Computed values

Task: estimate the GGA-PBEsol result for ScNbSiGe (space group Pmc21).
Answer: formation enthalpy -0.70 eV atom⁻¹

Task: estimate the optB88-vdW result for Hf2Zr2N3 (space group R3m) (remark: doubtful: it includes the strain energy of another functional's geometry).
Answer: formation enthalpy -1.68 eV atom⁻¹

Q: What does SCAN give for Sr2HfNbO6 (space group P4/mmm) (remark: doubtful: it includes the strain energy of another functional's geometry)?
A: The formation enthalpy is -3.37 eV atom⁻¹.

Q: What does GGA-PBEsol give for HfWO5 (space group Pmn21) (remark: doubtful: it includes the strain energy of another functional's geometry)?
A: The formation enthalpy is -2.63 eV atom⁻¹.

Task: estimate the SevenNet-0 (machine-learned potential) result for MgHgSeTe (space group R3m).
Answer: formation enthalpy -0.63 eV atom⁻¹

Task: estimate the SevenNet-l3i5 (machine-learned potential) result for ScAlO₃ (space group I4/mcm).
Answer: formation enthalpy -3.07 eV atom⁻¹

Task: estimate the PET-MAD-S 1.6 (machine-learned potential) result for CdSe (space group P3₂21).
Answer: formation enthalpy -0.68 eV atom⁻¹
Measurements on CdSe (P63mc) find a formation enthalpy of -143 kJ/mol (298 K, experimental value quoted from handbooks).

Task: estimate the revPBE result for LiAgCO₃ (space group Cc).
Answer: formation enthalpy -1.31 eV atom⁻¹